EuPdAgAs2 [P4/nmm] by DFT-PBE -> ρ 8.193 g/cc, average nearest-neighbor distance ⟨d_NN⟩ 2.711 Å, unit-cell parameter a 4.460 Å, c lattice constant 10.52 Å, average nearest-neighbor distance at the 4-coordinate Ag site 2.726 Å
TiWO₅ [Amm2, orthorhombic] by DFT-PBEsol -> ρ 5.715 g/cc, average nearest-neighbor distance ⟨d_NN⟩ 1.883 Å, unit-cell parameter a 3.761 Å, unit-cell parameter b 3.801 Å, c lattice constant 12.67 Å, average nearest-neighbor distance at the 5-coordinate Ti site 1.933 Å
CdSiCSe [P3m1, trigonal] by DFT-PBEsol -> ρ 4.913 g/cc, average nearest-neighbor distance ⟨d_NN⟩ 2.051 Å, unit-cell parameter a 3.735 Å, c lattice constant 6.477 Å, average nearest-neighbor distance at the 3-coordinate Se site 2.512 Å
monoclinic potassium chlorostannate by DFT-r2SCAN -> ρ 2.672 g/cc, average nearest-neighbor distance ⟨d_NN⟩ 2.614 Å, unit-cell parameter a 7.066 Å, unit-cell parameter b 7.201 Å, c lattice constant 12.20 Å, lattice angle β of the conventional cell 124.9 deg; vs experiment: a = 6.983, b = 7.012 Å (40 K, neutron powder diffraction, on the paper's own axes); K2SnCl6 (cubic, Fm-3m): density 2.71 g/cm³
InGaAlSb₃ [P3m1, trigonal] by DFT-PBEsol -> ρ 5.180 g/cc, average nearest-neighbor distance ⟨d_NN⟩ 2.684 Å, unit-cell parameter a 4.431 Å, c lattice constant 10.88 Å, average nearest-neighbor distance at the 4-coordinate Sb site 2.716 Å
B₂NAs [P3m1, trigonal] by DFT-PBEsol -> ρ 4.742 g/cc, average nearest-neighbor distance ⟨d_NN⟩ 1.721 Å, unit-cell parameter a 2.988 Å, c lattice constant 5.008 Å, average nearest-neighbor distance at the 4-coordinate As site 1.970 Å
MgHgZn₂Te₄ [Cm, monoclinic] by DFT-PBE -> ρ 5.533 g/cc, average nearest-neighbor distance ⟨d_NN⟩ 2.724 Å, unit-cell parameter a 16.66 Å, unit-cell parameter b 4.495 Å, c lattice constant 7.826 Å, lattice angle β of the conventional cell 117.5 deg
bismuth sesquioxide [P-42₁c, tetragonal] by DFT-r2SCAN (remark: doubtful) -> ρ 8.924 g/cc; vs experiment: density 9.14 g/cm³ (β, tetragonal)
KMnSe2 [R3m] by DFT-PBEsol (remark: not the ground state) -> ρ 4.472 g/cc, average nearest-neighbor distance ⟨d_NN⟩ 2.742 Å, unit-cell parameter a 3.789 Å, c lattice constant 22.58 Å, average nearest-neighbor distance at the 6-coordinate Mn site 2.577 Å
zinc-blende aluminium arsenide by DFT-PBEsol -> ρ 3.690 g/cc, average nearest-neighbor distance ⟨d_NN⟩ 2.460 Å, unit-cell parameter a 5.682 Å, average nearest-neighbor distance at the 4-coordinate As site 2.460 Å; vs experiment: density 3.79 g/cm³ (298 K), a = 5.63 Å (cubic)
GeWO5 [Pm] by DFT-r2SCAN -> ρ 7.050 g/cc, average nearest-neighbor distance ⟨d_NN⟩ 1.844 Å, unit-cell parameter a 5.999 Å, unit-cell parameter b 3.631 Å, c lattice constant 7.284 Å, lattice angle β of the conventional cell 92.69 deg
W2Ti2SeTe7 [P3m1] by rev-vdW-DF2 -> ρ 7.776 g/cc, average nearest-neighbor distance ⟨d_NN⟩ 2.728 Å, unit-cell parameter a 3.576 Å, c lattice constant 27.68 Å, average nearest-neighbor distance at the 6-coordinate Ti site 2.761 Å
BaPbRu₂O₆ [I-42m, tetragonal] by DFT-PBE -> ρ 8.209 g/cc, average nearest-neighbor distance ⟨d_NN⟩ 2.152 Å, unit-cell parameter a 5.663 Å, c lattice constant 8.108 Å, average nearest-neighbor distance at the 12-coordinate Ba site 2.851 Å
Ag₂InGaTe₄ [Fmm2, orthorhombic] by DFT-PBE -> ρ 5.677 g/cc, average nearest-neighbor distance ⟨d_NN⟩ 2.742 Å
tin ditelluride [Fd-3m, cubic], -3% (001) biaxial strain by DFT (LDA) -> ρ 7.123 g/cc, average nearest-neighbor distance ⟨d_NN⟩ 2.931 Å, smallest first-neighbour distance of tellurium 2.931 Å, distance from Te to its farthest first-shell neighbor 2.984 Å, strain perpendicular to the (001) plane 4.423 %
BaAlPb [P-6m2, hexagonal] by DFT-r2SCAN -> ρ 6.084 g/cc, average nearest-neighbor distance ⟨d_NN⟩ 3.083 Å, unit-cell parameter a 4.736 Å, c lattice constant 5.219 Å, average nearest-neighbor distance at the 3-coordinate Pb site 2.734 Å
copper(II) metasilicate [R32, rhombohedral] by DFT-PBEsol -> ρ 5.300 g/cc, average nearest-neighbor distance ⟨d_NN⟩ 1.829 Å, unit-cell parameter a 4.867 Å, c lattice constant 12.79 Å, average nearest-neighbor distance at the 3-coordinate Cu site 1.948 Å
SmLa [Pm-3m, cubic] by DFT-PBEsol -> ρ 7.109 g/cc, average nearest-neighbor distance ⟨d_NN⟩ 3.527 Å, unit-cell parameter a 4.073 Å, closest interatomic contact involving samarium 3.527 Å
CsCl-type ruthenium monoaluminide by DFT (LDA) -> ρ 8.232 g/cc, average nearest-neighbor distance ⟨d_NN⟩ 2.560 Å, unit-cell parameter a 2.956 Å, closest interatomic contact involving ruthenium 2.560 Å; vs experiment: density 7.95 g/cm³ (B2), a = 2.992 Å (diffraction)
B2 BeNi by DFT-PBEsol -> ρ 6.519 g/cc, average nearest-neighbor distance ⟨d_NN⟩ 2.238 Å, unit-cell parameter a 2.584 Å, average nearest-neighbor distance at the 8-coordinate Ni site 2.238 Å; vs experiment: density 6.25 g/cm³ (B2), a = 2.608 Å (CsCl type (B2))
zinc monoselenide [P6₃/mmc, hexagonal] by r2SCAN+D3(BJ) -> ρ 6.436 g/cc, average nearest-neighbor distance ⟨d_NN⟩ 2.651 Å, unit-cell parameter a 3.756 Å, c lattice constant 6.096 Å, closest interatomic contact involving zinc 2.651 Å; vs experiment: ZnSe (cubic, F-43m): density 5.266 g/cm³ (300 K)
CdZnTe₂ [R3m, rhombohedral] by DFT (LDA) -> ρ 6.022 g/cc, average nearest-neighbor distance ⟨d_NN⟩ 2.644 Å, unit-cell parameter a 4.376 Å, c lattice constant 21.60 Å, average nearest-neighbor distance at the 4-coordinate Cd site 2.745 Å
K2CaSiO4 [I-42m] by DFT-r2SCAN -> ρ 2.685 g/cc, average nearest-neighbor distance ⟨d_NN⟩ 1.976 Å, unit-cell parameter a 6.633 Å, c lattice constant 5.915 Å, average nearest-neighbor distance at the 4-coordinate K site 2.609 Å
SrCdPF [P4/nmm, tetragonal] by DFT-r2SCAN -> ρ 5.129 g/cc, average nearest-neighbor distance ⟨d_NN⟩ 2.594 Å, unit-cell parameter a 4.219 Å, c lattice constant 9.094 Å, average nearest-neighbor distance at the 4-coordinate Sr site 2.497 Å